With revPBE, we obtain for AlB2-type yttrium disilicide a lattice parameter along the a axis of 4.123 Å and a cell parameter along the c axis of 3.983 Å. Experiment gives it a = 3.85, c = 4.14 Å (AlB2 type).
Calculations on alpha-phosphorus sesquisulfide with rVV10 yield a lattice parameter along the a axis of 10.508 Å, a b of 9.593 Å and a cell parameter along the c axis of 13.562 Å. In the lab, it shows a = 10.456, b = 9.548, c = 13.625 Å (diffraction, on the paper's own axes).
Calculations on C14 ScFe2 (space group P63/mmc) with PBEsol yield a lattice parameter along the a axis of 4.822 Å and a cell parameter along the c axis of 7.915 Å. In experiments on it, a = 4.953, c = 8.093 Å (C14 MgZn2 type, polycrystal, X-ray diffraction).
Calculations on TiCl₄ (titanium tetrachloride) (space group #14) with optB88-vdW yield a lattice parameter along the a axis of 9.583 Å, a b of 6.423 Å, a cell parameter along the c axis of 9.596 Å and a crystallographic angle β of 102.07 degrees.
Calculations on RbAuCl4 (space group C2/c) with vdW-DF-cx yield a lattice parameter along the a axis of 12.286 Å, a b of 5.841 Å, a cell parameter along the c axis of 9.900 Å and a crystallographic angle β of 101.53 degrees. Measurements on it find b = 5.902 Å (crystal structure determination, on the paper's own axes).
With r2SCAN, we obtain for Ba₃NiTa₂O₉ (barium nickel tantalate) (space group #164) a lattice parameter along the a axis of 5.757 Å and a cell parameter along the c axis of 7.083 Å. Experimentally, it has a = 5.755, c = 7.075 Å (diffraction).
With vdW-DF3-opt2, we obtain for CuMnO2 (space group C2/m) a lattice parameter along the a axis of 5.554 Å, a b of 2.863 Å, a cell parameter along the c axis of 5.909 Å and a crystallographic angle β of 103.96 degrees. In the lab, it shows a = 5.592, b = 2.883, c = 5.892 Å (on the paper's own axes).
With r²SCAN+rVV10, we obtain for skutterudite CeRu₄P₁₂ a lattice parameter along the a axis of 8.048 Å. Experimentally, it has a = 8.042 Å (polycrystal, X-ray diffraction).